{"compound": "NiCoGeSi", "space_group": "Pmc21, #26", "system": "(010) facet, slab thickness = 11.6 Å", "method": "LDA", "DOS near E_F (about ±0.2 eV) [states/eV per atom]": 0.356}
{"compound": "Ag2In5 intermetallic", "space_group": "C2/m, #12", "method": "r2SCAN", "DOS near E_F (about ±0.2 eV) [states/eV per atom]": 0.368}
{"compound": "VMnAlB2 (vanadium manganese aluminum boride)", "space_group": "Amm2, #38", "system": "(010) facet, slab thickness = 8.7 Å", "method": "PBE", "remark": "doubtful", "DOS near E_F (about ±0.2 eV) [states/eV per atom]": 0.762}
{"compound": "Cu3Sn intermetallic", "system": "(0001)-oriented slab, approx. thickness 9 Å, Au instead of the outermost Sn", "method": "PW91", "remark": "doubtful", "DOS near E_F (about ±0.2 eV) [states/eV per atom]": 0.269}
{"compound": "VSiC2", "space_group": "P3m1, #156", "system": "(11-20) facet, slab thickness = 6.3 Å", "method": "r2SCAN", "DOS near E_F (about ±0.2 eV) [states/eV per atom]": 0.381}
{"compound": "NiPt intermetallic", "space_group": "R-3m, #166", "method": "PBEsol", "DOS near E_F (about ±0.2 eV) [states/eV per atom]": 1.473, "mean Fermi speed [10⁵ m/s]": 3.345, "spin polarisation near the Fermi level [%]": -63.97, "maximum spin magnetic moment on a single atom [μB]": 0.775, "experiment": "Ni0.5Pt0.5 (alloy, Fm-3m): ordered moment 0.28 μB (for Ni, magnetic diffuse neutron scattering)"}
{"compound": "TiVSi4 (titanium vanadium silicide)", "space_group": "F222, #22", "system": "(110) facet, slab thickness = 8.1 Å", "method": "r2SCAN", "DOS near E_F (about ±0.2 eV) [states/eV per atom]": 0.606}
{"compound": "Pd2AgSn2 intermetallic", "space_group": "P3m1, #156", "system": "(11-20) facet, slab thickness = 4.4 Å", "method": "r2SCAN", "remark": "doubtful", "DOS near E_F (about ±0.2 eV) [states/eV per atom]": 0.452}